Simulation summary

| Formula | Symmetry | observed | Functional | Remark | Result |
|---|---|---|---|---|---|
| MgMn2P4Rh2 | Cmcm | - | r²SCAN+rVV10 | - | largest local moment 3.79 μ_B; magnetization 0.00 T; absolute value of the spin polarization at EF 0.00 %; energy of the lowest non-ferromagnetic order relative to the ferromagnetic state -74 meV per magnetic atom |
| Pb2MgIrO6 | C2/m | - | HSE | the magnetic order is undecided | largest local moment 1.08 μ_B; magnetization 0.00 T |
| Ag2CrSi | F-43m | - | r²SCAN | the magnetic order is undecided | largest local moment 3.62 μ_B; magnetization 0.68 T; absolute value of the spin polarization at EF 41 %; energy of the lowest non-ferromagnetic order relative to the ferromagnetic state 2 meV per magnetic atom |
| Mn3Pd5 | Cmmm | ordered moment = 3.4 μB (orthorhombic, powder, for Mn, other of two inequivalent Mn sites, neutron diffraction) | r²SCAN | - | largest local moment 4.16 μ_B; magnetization 0.42 T; absolute value of the spin polarization at EF 4 %; energy of the lowest non-ferromagnetic order relative to the ferromagnetic state -82 meV per magnetic atom |
| Cr2OSe4Si | C2/m | - | r²SCAN+rVV10 | - | largest local moment 2.86 μ_B; magnetization 0.00 T; energy of the lowest non-ferromagnetic order relative to the ferromagnetic state -8 meV per magnetic atom |
| FeHg2LiTe4 | I-42m | - | r²SCAN+rVV10 | - | largest local moment 3.54 μ_B; magnetization 0.00 T; energy of the lowest non-ferromagnetic order relative to the ferromagnetic state -102.5 meV per magnetic atom |
| NiSi2S5 | Pnma | - | r²SCAN+rVV10 | - | largest local moment 1.38 μ_B; magnetization 0.00 T; energy of the lowest non-ferromagnetic order relative to the ferromagnetic state -63 meV per magnetic atom |
| AlSb2Zr2 | P-4c2 | - | r²SCAN+rVV10 | - | largest local moment 0.33 μ_B; magnetization 0.11 T; absolute value of the spin polarization at EF 12 %; energy of the lowest non-ferromagnetic order relative to the ferromagnetic state 8.3 meV per magnetic atom |
| Co2LaRu2Y | P-4m2 | - | GGA-PBEsol | the magnetic order is undecided | largest local moment 1.11 μ_B; magnetization 0.00 T; absolute value of the spin polarization at EF 0.00 %; energy of the lowest non-ferromagnetic order relative to the ferromagnetic state -2 meV per magnetic atom |
| As3Co2Nb | R-3m | - | r²SCAN+rVV10 | - | largest local moment 0.73 μ_B; magnetization 0.00 T; absolute value of the spin polarization at EF 0.00 %; energy of the lowest non-ferromagnetic order relative to the ferromagnetic state -6 meV per magnetic atom |
| CrO(PO4) | P4/n | - | r²SCAN+U | - | largest local moment 0.83 μ_B; magnetization 0.14 T; energy of the lowest non-ferromagnetic order relative to the ferromagnetic state 1 meV per magnetic atom |
| CrSn4Ti2 | P-1 | - | r²SCAN | - | largest local moment 3.41 μ_B; magnetization 0.00 T; absolute value of the spin polarization at EF 2 %; energy of the lowest non-ferromagnetic order relative to the ferromagnetic state -202 meV per magnetic atom |
| Co3MgZn2 | P3m1 | - | r²SCAN | the magnetic order is undecided | largest local moment 1.96 μ_B; magnetization 0.80 T; absolute value of the spin polarization at EF 44 %; energy of the lowest non-ferromagnetic order relative to the ferromagnetic state 0.0 meV per magnetic atom |
| BaMn3Se4 | I-42m | - | r²SCAN | - | largest local moment 4.29 μ_B; magnetization 0.00 T; energy of the lowest non-ferromagnetic order relative to the ferromagnetic state -73.6 meV per magnetic atom |
| BaLaO2 | P2/m | - | r²SCAN | - | largest local moment 0.15 μ_B; magnetization 0.00 T; absolute value of the spin polarization at EF 0.00 % |
| Cu2GeO4 | I41/a | Cu2GeO4 (I41/amd): ordered moment = 0.89 μB (for Cu, roughly, at 2 K, by neutron diffraction, on a powder) | r²SCAN+U+rVV10 | - | largest local moment 0.69 μ_B; magnetization 0.00 T; energy of the lowest non-ferromagnetic order relative to the ferromagnetic state -30 meV per magnetic atom |
| MnN5Y4 | C2/m | - | r²SCAN | - | largest local moment 2.99 μ_B; energy of the lowest non-ferromagnetic order relative to the ferromagnetic state -247 meV per magnetic atom |
| CCoFO3 | P2/m | - | r²SCAN+U+rVV10 | the magnetic order is undecided | largest local moment 2.65 μ_B; magnetization 0.44 T; energy of the lowest non-ferromagnetic order relative to the ferromagnetic state 0.0 meV per magnetic atom |
| C4Co | Pmmm | - | r²SCAN+rVV10 | - | largest local moment 1.49 μ_B; magnetization 0.00 T; absolute value of the spin polarization at EF 0.00 %; energy of the lowest non-ferromagnetic order relative to the ferromagnetic state -99 meV per magnetic atom |
| InMn8Mo3 | P-4m2 | - | r²SCAN | - | largest local moment 3.15 μ_B; magnetization 0.00 T; absolute value of the spin polarization at EF 0.00 % |
| LaMoSr | I4/mmm | - | r²SCAN | the magnetic order is undecided | largest local moment 0.08 μ_B; magnetization 0.02 T; absolute value of the spin polarization at EF 23 % |
| CFe6W2 | Pmmm | - | r²SCAN | - | largest local moment 2.83 μ_B; magnetization 1.54 T; absolute value of the spin polarization at EF 16 %; energy of the lowest non-ferromagnetic order relative to the ferromagnetic state 37 meV per magnetic atom |
| Al2KNa2O46ScSi14V8 | P1 | - | r²SCAN+U+rVV10 | the magnetic order is undecided | largest local moment 1.54 μ_B; magnetization 0.04 T; energy of the lowest non-ferromagnetic order relative to the ferromagnetic state -7 meV per magnetic atom |
| CrMo2O6 | Pnnm | - | r²SCAN+U | - | largest local moment 2.43 μ_B; magnetization 0.71 T; absolute value of the spin polarization at EF 100 %; energy of the lowest non-ferromagnetic order relative to the ferromagnetic state 9 meV per magnetic atom |